| Crystal | Symmetry | Case | observed | Theory | Remark | Result |
|---|---|---|---|---|---|---|
| rutile TiO2 | - | Pd_Ti, 25% Pd | undoped TiO2 (rutile, P42/mnm): band gap = 3.03 eV | GLLB-SC | - | theoretical maximum gap around the Fermi energy 1.396 eV; theoretical gap between the highest occupied and lowest unoccupied levels 1.396 eV |
| MgCd2Zn3O6 | C222 | neutral Zn vacancy (site 2 of 2), 24-atom cell | - | DFT-PBE | - | theoretical maximum gap around the Fermi energy 0.565 eV; theoretical gap between the highest occupied and lowest unoccupied levels 0.000 eV |
| tungsten molybdenum sulfide (WMoS4) | - | two-dimensional crystal, under +2% of biaxial strain in its plane | - | DFT-HSE06 | - | theoretical maximum gap around the Fermi energy 1.829 eV; theoretical gap between the highest occupied and lowest unoccupied levels 1.829 eV |
| orthorhombic cobalt aluminum oxide (Co2AlO4) | Imma, no. 74 | Zn_Co (4-fold site), 1 in 8 | - | HSEsol | - | theoretical maximum gap around the Fermi energy 2.973 eV; theoretical gap between the highest occupied and lowest unoccupied levels 2.973 eV; M_tot per cell 3 μB; largest local magnetic moment (spin contribution) 2.668 μB |
| monoclinic strontium silver lead oxide (SrAg4PbO4) | C2, no. 5 | N_O (3-fold site), 1 in 12 | - | HSE06@PBE | doubtful | theoretical maximum gap around the Fermi energy 1.344 eV |
| trigonal Ga4Te2SeS | P3m1, no. 156 | - | - | PBE+D3(BJ) | - | theoretical maximum gap around the Fermi energy 0.474 eV; theoretical gap between the highest occupied and lowest unoccupied levels 0.474 eV |
| trigonal Se | P3_121, no. 152 | - | band gap = 1.8 eV (0 K) | PBE0@PBE | - | theoretical maximum gap around the Fermi energy 1.640 eV; theoretical gap between the highest occupied and lowest unoccupied levels 1.640 eV |
| TiPN3 | Amm2 | neutral N vacancy (next to 1 P), 30-atom cell | - | DFT-PBEsol | - | theoretical maximum gap around the Fermi energy 0.753 eV; theoretical gap between the highest occupied and lowest unoccupied levels 0.000 eV |
| WMoS2Te2 | P3m1 | - | - | HSE06@PBE | - | theoretical maximum gap around the Fermi energy 0.831 eV; theoretical gap between the highest occupied and lowest unoccupied levels 0.831 eV |
| A-type Lu2O3 | P-3m1, no. 164 | Pb_Lu, under -1.5% of biaxial strain in the (0001) plane, 1 in 12 | undoped Lu2O3 (Ia-3): band gap = 5.5 eV (optical edge) | PBE0 | - | theoretical maximum gap around the Fermi energy 3.234 eV; theoretical gap between the highest occupied and lowest unoccupied levels 1.599 eV; largest local magnetic moment (spin contribution) 0.287 μB |
| NiBr2 | - | S substituting for Br in a sheet, 1 in 24 | - | DFT-HSE06 | doubtful: the run may have ended in a false, metastable or unconverged electronic or spin state | theoretical maximum gap around the Fermi energy 1.462 eV; theoretical gap between the highest occupied and lowest unoccupied levels 1.319 eV; largest local magnetic moment (spin contribution) 1.596 μB |
| tetragonal SnGeO4 | I4_1md, no. 109 | - | - | PBE+D3+SOC | - | theoretical maximum gap around the Fermi energy 0.760 eV; theoretical gap between the highest occupied and lowest unoccupied levels 0.760 eV |
| monoclinic ZrGe2Si3N8 | Pm, no. 6 | - | - | DFT-HSE06 | - | theoretical maximum gap around the Fermi energy 3.832 eV; theoretical gap between the highest occupied and lowest unoccupied levels 3.832 eV |
| SiGe | P3m1 | - | Si0.5Ge0.5 (alloy, amorphous): optical gap = 1.45 eV (film, hydrogenated a-Si,Ge:H, about 50 at.% Ge, glow discharge, Tauc plot) | DFT-HSE06 | - | theoretical maximum gap around the Fermi energy 0.971 eV; theoretical gap between the highest occupied and lowest unoccupied levels 0.971 eV |
| monoclinic Al6Sb5As | Pm, no. 6 | - | - | DFT-HSE06 | - | theoretical maximum gap around the Fermi energy 1.418 eV; theoretical gap between the highest occupied and lowest unoccupied levels 1.418 eV |
| monoclinic Sc2Zn2InGaO8 | Cm, no. 8 | neutral V_Sc (site 1 of 2), 28-atom cell | - | DFT-r2SCAN | - | theoretical maximum gap around the Fermi energy 1.698 eV; theoretical gap between the highest occupied and lowest unoccupied levels 0.000 eV |
| MgGeO3 | Cm | - | MgGeO3 (Pbca): optical gap = 5.68 eV (polycrystal, 295 K, diffuse reflectance) | HSE06@PBE | - | theoretical maximum gap around the Fermi energy 2.004 eV; theoretical gap between the highest occupied and lowest unoccupied levels 2.004 eV |
| trigonal Na3Cl2I | P-3m1, no. 164 | Te_I, 1 in 4 | - | DFT-PBE | doubtful: the moment doesn't fit the electron count, so bands are partly filled on this k-mesh | theoretical maximum gap around the Fermi energy 1.980 eV; theoretical gap between the highest occupied and lowest unoccupied levels 0.000 eV |
| hexagonal tungsten molybdenum selenide (WMoSe4) | P-6m2, no. 187 | - | Mo0.5W0.5Se2 (monolayer, P63/mmc): optical gap = 1.57 eV (monolayer, 300 K, photoluminescence) | DFT (LDA) | - | theoretical maximum gap around the Fermi energy 0.757 eV; theoretical gap between the highest occupied and lowest unoccupied levels 0.757 eV |
| HfSTe | - | vanadium dopant on a Hf site in a sheet, under +2% of biaxial strain in its plane, 14.3% V | - | HSEsol | doubtful: the k-mesh, or the interpolation on it, may be too coarse | theoretical maximum gap around the Fermi energy 0.491 eV; theoretical gap between the highest occupied and lowest unoccupied levels 0.273 eV; M_tot per cell 1 μB; largest local magnetic moment (spin contribution) 2.531 μB |
| Sr2PdO3 | Immm | Fe substituting for Pd, 1 in 5 | - | LAK | doubtful | theoretical maximum gap around the Fermi energy 0.295 eV |
| NaLiTa2O6 | R3 | - | - | HSE06@PBE | - | theoretical maximum gap around the Fermi energy 5.204 eV; theoretical gap between the highest occupied and lowest unoccupied levels 5.204 eV |
| rhombohedral CrCl3 | R-3 | neutral Cr vacancy, 32-atom cell | undoped CrCl3 (R-3): optical gap = 1.76 eV (single crystal, low-temperature absorbance) | DFT (LDA) | - | theoretical maximum gap around the Fermi energy 1.151 eV; theoretical gap between the highest occupied and lowest unoccupied levels 0.000 eV |
| GaAl2BN4 | Aem2 | neutral N interstitial, 32-atom cell | - | HSE06@PBE | - | theoretical maximum gap around the Fermi energy 2.584 eV; theoretical gap between the highest occupied and lowest unoccupied levels 2.584 eV; M_tot per cell 1 μB; largest local magnetic moment (spin contribution) 0.252 μB |